Within HSE06@PBE, ordered Hf0.25Zr0.75O2 (P1, #1) (-4.5% biaxial strain in the (001) plane, other dimensions held) is found to have a computed smallest valence-to-conduction band gap at the same k-point of 6.186 eV.
Within DFT (PBEsol), BaCaHf2O6 (Pm, #6) (+2.25% uniaxial strain along [010]) is found to have a maximum distance from Ba to its first-shell neighbors of 3.068 Å and a mean ε_trans of -0.617 %.
Within DFT (PBE), WNi (P4/mmm, #123) (-3.6% biaxial strain in the (001) plane) (remark: doubtful: the average over energy may be far from the value at the Fermi level itself, and can even change the other way) is found to have a DOS within ~0.2 eV of EF of 1.046 states/eV per atom.
Within PBE0@PBE, MgTaNbO6 (P-421m, #113) (-3.6% biaxial strain in the (001) plane) is found to have a computed smallest valence-to-conduction band gap at the same k-point of 5.424 eV.
ordered W0.25Mo0.75O3 (Pm, #6) (-1.5% biaxial strain in the (001) plane) was studied in rev-vdW-DF2, where its a-axis length equals 3.811 Å, its b equals 3.666 Å, its cell parameter along the c axis equals 14.53 Å, its theoretical density equals 5.432 g/cc, its avg. NN distance rNN equals 1.775 Å and its shortest W–neighbor distance in the first coordination shell equals 1.710 Å.
Within DFT (PBEsol), Li2Ga (Cmcm, #63) (+1.5% biaxial strain in the (010) plane) is found to have a volume per atom of 16 A^3/atom. In the lab, unstrained Li2Ga (Cmcm) shows a volume of 15.83 Å³/atom (diffraction).
Within r2SCAN+D3(BJ), TaPt2Te6 (C2/m, #12) (at 4.5 GPa) is found to have a maximum distance from Ta to its first-shell neighbors of 2.774 Å and a ΔV/V0 of -8.596 %.
gamma-trisilicon tetranitride was studied in DFT (PBE), where its computed electronic band gap equals 3.4 eV. In the lab, it shows a band gap of 5.05 eV (γ, spinel).
Within r2SCAN meta-GGA, YAgSTe (Pmm2) is found to have a volume per atom of 26 A^3/atom.
Mn7Fe4CuO16 (C222, #21) was studied in PBE+U, where its volume per atom equals 11 A^3/atom.
Within PBE0@PBE, ordered InSe0.75S0.25 (P3m1, #156) (+2% biaxial strain in the (0001) plane) is found to have a computed electronic band gap of 1.2 eV.
Within HSE06@PBE, AlBN2 (P3m1, #156) (+3% biaxial strain in the (0001) plane, other dimensions held) is found to have a computed electronic band gap of 5.1 eV.
InSc2N3 (P3m1, #156) was studied in RPBE, where its computed electronic band gap equals 1.8 eV.
rock-salt hafnium(III) nitride (Fm-3m, #225) was studied in DFT (PBEsol), where its volume per atom equals 11 A^3/atom. Experiment gives it a volume of 11.53 Å³/atom (diffraction).
Within CHGNet 0.3.0 (machine-learned potential), Fe2Co3PtNi2 (Pmmm, #47) (-3% biaxial strain in the (001) plane) is found to have a volume per atom of 11 A^3/atom.
Cd2HgS2Se (P3m1, #156) (+1.6% biaxial strain in the (0001) plane) was studied in Stillinger-Weber (force field), where its E(ε) − E(0) equals 4.998 meV atom⁻¹ and its average in-plane normal stress (+ tensile, − compressive) equals 1.880 GPa.
V5SiBi2 (I4/mcm, #140) was studied in DFT (PBE), where its volume per atom equals 16 A^3/atom.
Within r2SCAN meta-GGA, a 2D form of WVS2Te2 (on the lattice of WMoS2Te2) is found to have a net magnetic moment μ of 0.1 μ_B/atom.
Within DFT (PBE), Ag2InSb (I4/mmm, #139) (at 4 GPa) is found to have a DOS within ~0.2 eV of EF of 0.314 states/eV per atom and a mean magnitude of the group velocity on the Fermi surface of 11.29 10⁵ m/s.
Within DFT (PBEsol), PdNi2 (Immm, #71) (-1% biaxial strain in the (010) plane) is found to have an a-axis length of 2.579 Å, a b of 3.572 Å, a cell parameter along the c axis of 7.699 Å, a theoretical density of 10.48 g/cc, an avg. NN distance rNN of 2.516 Å and a shortest Pd–neighbor distance in the first coordination shell of 2.527 Å.
Within EAM (force field), FePtNi2 (R-3m) (+1% uniaxial strain along [0001]) is found to have an E(ε) − E(0) of 0.789 meV atom⁻¹ and a stress along the uniaxial loading direction (positive for tension) of 2.101 GPa.
Within HSE06 hybrid DFT, CdIn2Se2Te2 (C2, #5) (+3% uniaxial strain along [100]) is found to have a computed electronic band gap of 1.4 eV.
Within DFT (PBEsol), AuSbTe2 (P3m1, #156) is found to have a volume per atom of 35 A^3/atom.
Er2Ni12P7 (P-6, #174) was studied in DFT (PBE), where its a-axis length equals 9.012 Å and its cell parameter along the c axis equals 3.670 Å.